Simulation summary

| Crystal | Space group | Case | Method | Remark | Result | experiment |
|---|---|---|---|---|---|---|
| AgLiNb2O6 | R3 | - | DFT-LDA | - | volume 11 Å^3/atom | - |
| lithium metaarsenate | R3̄c | under biaxial strain of +1% in the (0001) plane | RPBE | - | computed smallest direct gap 2.557 eV | - |
| Rb3Sb2Cl9 | P321 | - | DFT-LDA | - | conduction-band effective mass 0.88 m_0 | - |
| Ba2TiSnO6 | P4/mmm | -2.4% biaxial strain in the (100) plane | HSE | - | computed electronic band gap 3.3 eV | - |
| AlVO2Se2 | P-6m2 | at 2 GPa | DFT-LDA | - | highest spin moment of any atom 0.362 μ_B | - |
| PbSb₂Te₄ | I4̄m2 | - | DFT-LDA | - | enthalpy of formation 0.0 eV atom⁻¹ | - |
| Al4Sb3As | P-43m | - | GW (G0W0 from PBE) | - | computed electronic band gap 1.3 eV | - |
| SrAl₂SnO₆ | P3̄m1 | - | MACE-MPA-0 (machine-learned potential) | - | bulk modulus B 147 GPa | - |
| Hf2Zr3O10 | I4/mmm | -1% biaxial strain in the (001) plane | GGA-PBEsol | - | volume 11 Å^3/atom | - |
| Rb₂PbGeO₄ | C2 | keeping the Cs₂PbGeO₄ lattice | optB88-vdW | - | computed smallest direct gap 2.650 eV | - |
| cubic BTO | Pm3̄m | - | GGA-PBEsol | - | G_VRH 116.4 GPa; E_Hill 287.0 GPa; C11 318.2 GPa; C12 109.2 GPa; C44 125.1 GPa | Young's modulus 120 GPa (cubic, ceramic, above Tc), C11 214 GPa (cubic), C12 140 GPa (cubic), C44 119 GPa (cubic); BaTiO3 (tetragonal, P4mm): shear modulus 67 GPa (polycrystal, 293 K) |
| ZrGeO4 | P-4m2 | - | MACE-MPA-0 (machine-learned potential) | - | wavenumber of the lowest-lying optical phonon at the Brillouin zone centre (negative if imaginary) -69.03 1/cm | - |
| ordered Mg₀.₂Cd₀.₈Te | Imm2 | under biaxial strain of +1.2% in the (010) plane | GGA-PBE | - | longest Cd bond length in the first coordination shell 2.886 Å; (010) out-of-plane strain -1.015 % | - |
| Bi₆Te₅Se | P3m1 | under uniaxial strain of +1% in the [11̄00] direction | GFN1-xTB (tight binding) | - | E(ε) − E(0) 0.329 meV atom⁻¹; applied uniaxial stress (σ > 0 for tension) 0.334 GPa | - |
| TaWC₂ | P4/mmm | under biaxial strain of -1.2% in the (001) plane | GGA-PBEsol | - | DOS within ~0.2 eV of EF 0.393 states/eV per atom; Fermi-surface average of vF 8.397 10⁵ m/s; mean biaxial stress (tension positive) -11.62 GPa | - |
| SbSe | P63/mmc | - | GGA-PBE | doubtful: it includes the strain energy of another functional's geometry | enthalpy of formation 0.0 eV atom⁻¹ | - |
| Mn2FeNi5 | Pmmm | - | PET-OMat-S (machine-learned potential) | - | enthalpy of formation -0.1 eV atom⁻¹ | - |
| TiWC2 | R-3m | - | DFT-LDA | - | DOS within ~0.2 eV of EF 0.310 states/eV per atom; Fermi-surface average of vF 6.047 10⁵ m/s | - |
| HfSn₂S₅Se | P3m1 | - | r2SCAN+D3(BJ) | - | enthalpy of formation -1.0 eV atom⁻¹ | - |
| NiPt | R3̄m | - | GGA-PBE | - | DOS within ~0.2 eV of EF 1.463 states/eV per atom; Fermi-surface average of vF 3.276 10⁵ m/s; spin polarisation of the electronic states near the Fermi level -66.65 %; highest spin moment of any atom 0.822 μ_B | Ni0.5Pt0.5 (alloy, Fm-3m): ordered moment 0.28 μB (for Ni, magnetic diffuse neutron scattering) |
| Y2InAlN4 | P3m1 | - | PW91 | - | volume 16 Å^3/atom | - |
| ordered ScGa₀.₅Al₀.₅O₃ | Cm | - | mBJ | - | computed electronic band gap 4.5 eV | - |
| Nb2Mo2SSe7 | P3m1 | - | PBE+D3(BJ) | - | computed electronic band gap 0.0 eV | - |
| potassium telluride | Fm3̄m | P = 4 GPa | GW (G0W0 from LDA) | - | computed smallest direct gap 4.143 eV | - |
| LaNiGa2 | Cmmm | at 9 GPa | r²SCAN | - | unit cell dimension a 4.115 Å; unit-cell parameter b 17.19 Å; lattice parameter c 4.104 Å; calculated density 7.711 g/cm^3; mean nearest-neighbour distance 2.566 Å | - |
| AgCuAl2 | P2/m | -1.2% biaxial strain in the (001) plane | EAM (force field) | doubtful: it relaxed to a cell whose proportions differ from the given one's by over 8% | E(ε) − E(0) 3.016 meV atom⁻¹; mean biaxial stress (tension positive) -2.634 GPa | - |
| Na2FeO3 | Cmc21 | +0.5% biaxial strain in the (001) plane | GGA-PBEsol | doubtful: the gap is so narrow that the bands may be inverted | hole effective mass (harmonic mean over directions) 1.912 m_0 | - |
| CaF2-type nickel disilicide | - | - | revPBE | without LO-TO splitting | highest optical phonon frequency at Γ 313 1/cm | - |
| ordered Sr₀.₅Ca₀.₅TaO₃ | I4̄2m | - | GGA-PBEsol | - | DOS within ~0.2 eV of EF 0.259 states/eV per atom | - |
| ordered Zr₀.₅Hf₀.₅O₂ | P4̄m2 | - | GGA-PBEsol | - | G_VRH 74.96 GPa; E_Hill 199.8 GPa; C11 387.1 GPa; C12 234.4 GPa; C13 68.18 GPa | - |
| hafnia | Pca2₁ | (001) biaxial strain, ε∥ = +3%, ε⊥ = 0 | GGA-PBEsol | - | conduction-band effective mass 1.83 m_0 | - |
| VTaTe4 | P2/m | - | PET-OMat-S (machine-learned potential) | doubtful: it relaxed to a cell whose proportions differ from the given one's by over 8% | wavenumber of the lowest-lying optical phonon at the Brillouin zone centre (negative if imaginary) 57.73 1/cm | - |